DFT results

PBEsol predicts that BaCaMgAu2 [I-4m2] has a V/N of 27.1 Å³/atom.
r2SCAN gives GeSi4C5 [P3m1] (remark: doubtful) a lattice thermal conductivity parallel to c (300 K) of 118.1 W/m·K.
HSE06 gives RbLi2BiBr3Cl3 [P1] (-1% biaxial strain in the (100) plane) a computed min. direct gap of 4.563 eV.
PBEsol+SOC predicts that half-Heusler CoNbSb [F-43m, cubic] (on the lattice of CoZnSb) has a N(E) within ~0.2 eV of EF of 1.451 states/eV per atom and a largest local magnetic moment (spin contribution) of 0.001 Bohr magnetons.
PBEsol gives cubic WO3 (+4.5% shear strain between [001] and [110]) a softest optical mode frequency at q = 0 (negative if unstable) of -264.6 cm^-1.
r2SCAN predicts that Ga5N2P3 [Imm2, orthorhombic] has a ΔEf of -0.39 eV atom⁻¹.
PBEsol+D3(BJ) gives ordered In0.2Al0.8Sb0.4P0.6 [Cm, monoclinic] a ΔEf of -0.22 eV atom⁻¹.
PET-OMat-S (machine-learned potential) gives intermetallic SrPtZn2 [R-3m, rhombohedral] (remark: without LO-TO splitting) an ω_max(Γ) of 177 cm^-1.
HSE06+D3 gives PdSe2Br2Cl4 [P-1, triclinic] (at 6 GPa) (remark: doubtful: the cells may differ in a second way, such as a distortion that only some of them made, so their differences needn't come from the stated change; without LO-TO splitting) an ω_max(Γ) of 434 cm^-1.
PBEsol gives MgYCu2 [Fm-3m] (on the lattice of MgScCu2) a N(E) within ~0.2 eV of EF of 0.755 states/eV per atom and a Fermi velocity averaged over the Fermi surface of 4.650 10⁵ m/s.
HSE06 predicts that Ti3GeO8 [C2/m, monoclinic] has a computed energy band gap of 3.01 eV.
r2SCAN predicts that bcc Ta (-1% uniaxial strain along [001]) has a N(E) within ~0.2 eV of EF of 1.276 states/eV per atom, a Fermi velocity averaged over the Fermi surface of 6.136 10⁵ m/s, a direction-averaged ωp of 8.862 eV, an unscreened plasma energy in the basal plane of 8.800 eV, a Drude plasma energy ħω_p along the c axis of 8.983 eV and a directionally averaged resistivity–mean free path product of 4.340 10⁻¹⁶ Ω m². In experiments on unstrained Ta (Im-3m), the plasma energy is 6.2 eV and the plasma energy is 7.2 eV (295 K, Drude fit).
DD-PBE0+SOC predicts that Ga4CO4 [I-4, tetragonal] has a computed energy band gap of 4.18 eV.
PET-OMat-S+D3(BJ) (machine-learned potential) gives K2PbSe2O8 [R-3m] (-0.8% biaxial strain in the (11-20) plane) a V/N of 15.4 Å³/atom.
r2SCAN gives ordered SrCdSi0.5Ge0.5 [P4mm, tetragonal] a mass per unit volume of 5.320 g cm⁻³, an average nearest-neighbor distance ⟨dNN⟩ of 2.995 Å, a lattice parameter along the a axis of 4.547 Å, a unit cell dimension c of 7.560 Å and a ⟨dNN⟩ (Cd site, 4-fold coordination) of 2.853 Å.
PBEsol gives Cs4TlI4Cl [I4, tetragonal] a V/N of 50.6 Å³/atom.
SCAN predicts that V3Mo2 [R-3m] (at 6 GPa) has a N(E) within ~0.2 eV of EF of 0.774 states/eV per atom.
PET-OMat-S (machine-learned potential) predicts that Cu2ZnPbS2Se2 [Fmm2, orthorhombic] has a modulus of rigidity (Hill average) of 21.65 GPa, a Hill-averaged Young's modulus of 57.77 GPa, a Poisson's ratio (Voigt–Reuss–Hill average) of 0.334, a longitudinal wave velocity of the polycrystalline aggregate of 3.917 km s⁻¹, an isotropic aggregate VS of 1.956 km s⁻¹ and a θD from the mean sound velocity of 230.4 K.
PBEsol gives CsNa2SbSe2S2 [Fmm2, orthorhombic] a V/N of 30.2 Å³/atom.
r2SCAN+rVV10 gives ordered In0.75Al0.25As0.5Sb0.25P0.25 [Cm, monoclinic] an electron effective mass m* of 0.06 mₑ.
r2SCAN gives intermetallic NbRu2Pt [P4/mmm, tetragonal] a V/N of 14.8 Å³/atom.
r2SCAN+rVV10 predicts that KCo2P2 (potassium cobalt phosphide) [I4/mmm, tetragonal] has a V/N of 17.2 Å³/atom.
PBEsol gives GaBAs2 [P-4m2] (at 12 GPa) (remark: without LO-TO splitting) an ω_max(Γ) of 666 cm^-1.
PBEsol predicts that SrMoF6 (strontium molybdenum fluoride) [I4/m, tetragonal] has a net magnetization of 0.25 μB/atom.
HSEsol predicts that Hg2Zn4SeTe5 [P3m1, trigonal] has a computed min. direct gap of 0.398 eV.
optB86b-vdW predicts that CdZn5S4Se2 [P3m1, trigonal] (on the lattice of MgZn5S4Se2) has a computed energy band gap of 0.82 eV.
HSE06 predicts that Si2GeC [P-4m2, tetragonal] (remark: doubtful: it includes the strain energy of another functional's geometry) has an energy relative to the composition-weighted average of SiC and SiGe in their F-43m forms of 468.8 meV atom⁻¹.
PBEsol on HSE06 bands + SOC gives 1T-HfS2 [P-3m1] a μh (⊥ c, 300 K) of 9.369 cm²/Vs, a c-axis hole mobility at 300 K of 47.91 cm²/Vs, a μp (∥ stress, 300 K) of 9.369 cm²/Vs and an average hole mobility perpendicular to the stress at 300 K of 28.64 cm²/Vs.
PET-OMAD-S (machine-learned potential) gives ordered Mg0.5Hg0.5Se0.25S0.75 [Pm, monoclinic] a V/N of 24.7 Å³/atom.
HSE06 gives BiInS2 (bismuth indium sulfide) [R3m, rhombohedral] a computed energy band gap of 0.57 eV.
HSEsol gives FrCs3Cl4 [Cmmm] (remark: without LO-TO splitting) an ω_max(Γ) of 138 cm^-1.
optB88-vdW gives ScIn2Al [P4/mmm] a softest optical mode frequency at q = 0 (negative if unstable) of 76.12 cm^-1.